| crystal | symmetry | system | theory | remark | ω_max(Γ) [cm-1] | experiment |
|---|---|---|---|---|---|---|
| hcp Mg | P6₃/mmc | - | r2SCAN | without LO-TO splitting | 271 | highest zone-centre phonon 7.23 THz (hcp, 290 K, Γ3+ mode, from force-constant fit to measured phonon data) |
| SnSe | - | sheet | LDA | without LO-TO splitting | 198 | - |
| C | Fd-3m | - | PBE | without LO-TO splitting | 1289 | highest zone-centre phonon 1332 cm⁻¹ (diamond, single crystal, Raman) |
| In₂AlAs₃ | I4̄m2 | -1% uniaxial strain along [110] | r2SCAN | without LO-TO splitting | 352 | - |
| cubic CsO₄Cl | - | - | PBE | without LO-TO splitting | 1013 | - |
| Mg₄CaO₅ | Immm | - | SevenNet-l3i5+D3(BJ) (machine-learned potential) | without LO-TO splitting | 619 | - |
| Sc₂GaAl₂As₅ | Imm2 | - | SevenNet-0 (machine-learned potential) | without LO-TO splitting | 299 | - |
| Li2ZrTeO6 | R3 | -0.8% biaxial strain in the (0001) plane | PBE | without LO-TO splitting | 772 | - |
| rutile TiO2 | P42/mnm | - | GFN1-xTB (tight binding) | without LO-TO splitting | 668 | highest zone-centre phonon 826 cm⁻¹ (rutile, Raman) |
| ordered Hg₀.₂₅Zn₀.₇₅S | P3m1 | - | Stillinger-Weber (force field) | without LO-TO splitting | 460 | - |
| ZnSnO₃ | R3c | +1% biaxial strain in the (0001) plane | PBE | without LO-TO splitting | 629 | - |
| Ca3Al | Fm-3m | - | PET-MAD-S 1.6 (machine-learned potential) | without LO-TO splitting | 200 | - |
| Ti₂VC₂Si | P6₃mc | - | PET-MAD-S 1.6 (machine-learned potential) | without LO-TO splitting | 643 | - |
| ordered PtSi₀.₂₅Ge₀.₇₅ | Pm | - | PET-OMat-S (machine-learned potential) | without LO-TO splitting | 357 | - |
| alpha-Li₂O | - | +2.4% biaxial strain in the (110) plane | r2SCAN | doubtful; without LO-TO splitting | 609 | unstrained Li2O (antifluorite, Fm-3m): highest zone-centre phonon 520 cm⁻¹ (powder, Raman spectroscopy) |
| ZnHgSTe | Pmm2 | +1.5% shear strain between [100] and [001] | LDA | without LO-TO splitting | 257 | - |
| Fe5Co4Pt | P4/mmm | - | SevenNet-0 (machine-learned potential) | doubtful: it relaxed to a cell whose proportions differ from the given one's by over 8%; without LO-TO splitting | 252 | - |
| Mg₂CdZnO₄ | P4/mmm | - | PET-MAD-S 1.6 (machine-learned potential) | without LO-TO splitting | 576 | - |
| Ba₂CaWSe₆ | I4/m | - | PET-MAD-S 1.6 (machine-learned potential) | without LO-TO splitting | 256 | - |
| MgSiP₂ | P3m1 | - | PET-OMat-S (machine-learned potential) | without LO-TO splitting | 507 | - |
| Ga₃AlAs₃Sb | Pmm2 | - | PET-OMAD-S (machine-learned potential) | without LO-TO splitting | 353 | - |
| MgCu2-type BaPd₂ | - | - | r2SCAN | without LO-TO splitting | 185 | - |
| HfZr2TiN4 | P2/m | - | PET-OMAD-S (machine-learned potential) | without LO-TO splitting | 584 | - |
| Be₃ZnS₂Se₂ | P3m1 | - | MACE-MPA-0 (machine-learned potential) | without LO-TO splitting | 575 | - |